DFT results

Calculations on Sc2SiGeO7 in Cm with HSE06 yield a calculated E_g of 6.5 eV.

Calculations on Al2S3 (aluminum sulfide) in Cc with PBEsol yield a one-third of the trace of the high-frequency dielectric tensor of 5.173 and a n_avg (long-wavelength limit, mean over directions) of 2.274.

Calculations on Ti2WPd3Ge3 in Amm2 with PET-OMAD-S (machine-learned potential) yield a B_0 of 175 GPa.

With PBEsol, we obtain for intermetallic Zn7Sn3 in C2/m an average volume per atom of 19 Å3/atom.

Calculations on AgTlTe in P-6m2 with PET-OMat-S (machine-learned potential) (remark: without LO-TO splitting) yield a highest Γ-point phonon frequency of 133 cm^-1.

Calculations on SnSi3 (tin silicide) in Cm with PBEsol yield an enthalpy of formation of 0.1 eV per atom.

Calculations on cubic perovskite SrFeO3 (under uniaxial strain of +4.5% in the [001] direction, other dimensions fixed) with PBEsol yield a calculated E_g of 0.0 eV. Experiment gives SrFeO3 (Pm-3m) a band gap of 0.0 eV (film, ellipsometry).

Calculations on alpha-rhombohedral B (+2.25% axial strain in the [11-20] direction) with PBEsol (remark: without LO-TO splitting) yield a highest Γ-point phonon frequency of 1171 cm^-1.